DFT results

1. TlCrVO7 (P1): r²SCAN+U calculated smallest valence-to-conduction band separation at the same k-point 2.46 eV
2. ZnTe, doped with 10^19.35 cm⁻³ As, grown at 1000 °C with anion share 0.35: HSE (33% exchange) defect energies with mass action base-10 logarithm of the hole concentration per cm³ 19.35, log₁₀ of the concentration of compensating charges in cm⁻³ 16.93, supersaturation Δμ -0.134 eV
3. Tl2NaRbOBr2 (No. 44): rev-vdW-DF2 volume per atom 33 Å3/atom
4. V2Nb3Ge3 (No. 193): r2SCAN (remark: the magnetic order is undecided) magnetic moment 0.1 μB per atom
5. ZrHf2TlS6 (No. 12): r2SCAN magnetic moment 0.0 μB per atom
6. Th5O8Te2 (No. 139): r²SCAN+rVV10 ΔE_f -3.7 eV atom⁻¹
7. NaGe2N3 (No. 36): r2SCAN electron effective mass 0.29 m0
8. Ni2PtBe2 (P4/nmm), no spin: PBE volumetric mass density 10.58 g/cm3, cohesive energy 4.92 eV atom⁻¹, density of states at the Fermi level 0.58 per eV per atom
9. ThCeN2 (No. 166): PBE ΔE_f -1.5 eV atom⁻¹
10. GaMgPr (No. 189): r2SCAN ΔE_f -0.6 eV atom⁻¹
11. beta-MnB: r2SCAN volume per atom 8 Å3/atom; vs experiment: volume 8.59 Å³/atom (300 K, diffraction)
12. ThPbOS2 (No. 129): r²SCAN+rVV10 volume per atom 21 Å3/atom